Calculated properties

formula	space group	case	functional	remark	result	experiment
Ta5WRu4	P4/mmm	-	HSEsol	doubtful: the cell is unstable against strain in DFT	elastic stiffness c11 265.0 GPa; elastic stiffness c12 377.2 GPa; elastic stiffness c13 217.0 GPa; elastic stiffness c33 439.9 GPa; elastic stiffness c44 103.8 GPa	-
Pt2AgSn4	R-3m	-	OFR2	-	electronic density of states near the Fermi level (within about 0.2 eV) 0.335 states/eV per atom	-
TaNO2F6	C2/m	-	rev-vdW-DF2	-	volume per atom 13.9 Å3/atom	-
Ta2Nb3Ti2	R-3m	-	OFR2	-	formation enthalpy 0.06 eV/atom	-
Ca2InSbO6	R3	-	revTPSS	-	hole effective mass m_h* harmonically averaged over directions 2.663 m_e	-
BaTeSe2	P4mm	-	hybrid DFT (HSE06)	-	computed electronic band gap 0.00 eV	-
AlB2-type NbB2	-	-	DFT (PBEsol)	-	formation enthalpy -0.79 eV/atom	formation enthalpy -219 kJ/mol (298 K, calorimetry)
Ba2CaTaO6	C2/m	-0.5% (001) biaxial strain	BLYP	-	electronic density of states near the Fermi level (within about 0.2 eV) 0.951 states/eV per atom	-
FeCo2Al	P4/mmm	-	rMS-RPBEl	-	total magnetic moment per atom 1.24 μB per atom	FeCo2Al (Fm-3m): saturation moment per atom 1.38 μB
Pb2TiSiO6	P4/mmm	-	TPSS	doubtful	conduction-band effective mass 0.61 m_e	-
Ge3Si2C	Cm	-	DFT (PBEsol)	-	electronic density of states near the Fermi level (within about 0.2 eV) 0.097 states/eV per atom	-
Hg4Se3S	P-1	-	r²SCAN+D3(BJ)	-	hole effective mass m_h* harmonically averaged over directions 0.693 m_e; median energy of optical transitions 4.368 eV; energy relative to the ordered Pm structure -0.404 meV/atom	-
Ca2PtNi3P4	P-4m2	-	DFT (PBEsol)	-	electronic density of states near the Fermi level (within about 0.2 eV) 0.525 states/eV per atom	-
MgPb4S5	R-3m	-0.5% uniaxial strain along [11-20]	hybrid DFT (HSE06)	-	computed electronic band gap 0.72 eV	-
WSe2	P-6m2	P = 2 GPa	r²SCAN+rVV10	-	computed direct band gap 1.668 eV	WSe2 (P63/mmc) at ambient pressure: smallest direct gap 1.62 eV (spectroscopic ellipsometry)
GaAl4As4Sb	Imm2	+0.75% (001) biaxial strain	hybrid DFT (HSE06)	-	distance from As to its farthest first-shell neighbor 2.485 Å; out-of-plane strain ε_⊥ for the (001) orientation -1.014 %	-